Computed values

| Compound | Symmetry | Case | Theory | Average volume per atom [Å3/atom] | experiment |
|---|---|---|---|---|---|
| LiMgSc2Pt2 | P-1 | - | PET-MAD-S 1.6 (machine-learned potential) | 17.7 | - |
| trigonal Si2MoVN4 | P3m1 | - | r²SCAN | 10.5 | - |
| YAu2 | I4/mmm | - | PET-OMAD-S (machine-learned potential) | 20.1 | - |
| rhombohedral As | R-3m | - | LDA | 23.4 | As (Cmce): volume = 22.43 Å³/atom (diffraction) |
| ZrTiZn | P4/nmm | - | HSE06 | 18.3 | - |
| trigonal HfMoSe2Te2 | P-3m1 | - | r²SCAN+rVV10 | 25.3 | - |
| Cs2CaH2F2 | I4/mmm | at 1 GPa | PET-MAD-S 1.6+D3(BJ) (machine-learned potential) | 21.4 | - |
| tetragonal AlB3N4 | P-4m2 | - | GGA-PBEsol | 6.9 | - |
| Sc2SnSi3O11 | P1 | - | r²SCAN+D3(BJ) | 14.3 | - |
| SrAg2Ge2 | I4/mmm | - | GGA-PBEsol | 20.8 | volume = 21.49 Å³/atom (diffraction) |
| BaSbSi | P-6m2 | - | GGA-PBEsol | 30.5 | - |
| orthorhombic BAlAs2 | Pmm2 | (001) biaxial strain, ε = +3% | r²SCAN | 18.7 | - |
| trigonal ordered Ga0.625Al0.375N | P3m1 | - | r²SCAN | 11.0 | - |
| TiNi2Cu | I-4m2 | - | r²SCAN+rVV10 | 11.6 | - |
| tetragonal In2GeTe | I-42d | - | SG4 | 32.1 | - |
| Ba2Al3GaTe8 | P-42m | - | r²SCAN | 36.0 | - |
| cubic ordered Mg0.25Zn0.75S | P-43m | (001) biaxial strain, ε = -4.5% | OFR2 | 19.2 | - |
| cubic CaHfIrAl | F-43m | - | vdW-DF3-opt1 | 17.7 | - |
| GaAuBi2 | R3m | - | r²SCAN-L | 32.8 | - |
| rhombohedral GeSi6C7 | R3m | - | GGA-PBEsol | 10.6 | - |
| tetragonal ordered Ga0.5Al0.5P | I-42d | - | GGA-PBEsol | 20.3 | - |
| rhombohedral Pt2NiCuAl2 | R3m | - | HSE06 | 16.2 | - |
| cubic Ti3Sn | Pm-3m | (001) biaxial strain, ε = -0.8% | r²SCAN+SOC | 17.9 | - |
| rhombohedral Ga3C | R-3m | - | PET-OMat-S (machine-learned potential) | 14.8 | - |
| TiSnTe4 | P3m1 | - | rVV10 | 31.2 | - |
| Al5As2Sb3 | I-4m2 | -2% biaxial strain in the (001) plane | r²SCAN | 26.2 | - |
| trigonal ordered GaTe0.5S0.5 | P-3m1 | - | r²SCAN+D3(BJ) | 25.8 | - |
| cubic ordered HgTe0.75S0.25 | P-43m | - | SOGGA11 | 36.2 | - |
| hexagonal ordered Mg0.75Hg0.25O | P-6m2 | - | SevenNet-l3i5 (machine-learned potential) | 13.5 | - |
| orthorhombic MoCo2 | Immm | (001) biaxial strain, ε = +2% | GGA-PBEsol | 12.0 | - |
| spinel CdIn2O4 | - | - | HSE06 | 14.0 | volume = 13.75 Å³/atom (diffraction) |
| tetragonal RbMgBi | P4/nmm | - | SCAN | 35.9 | - |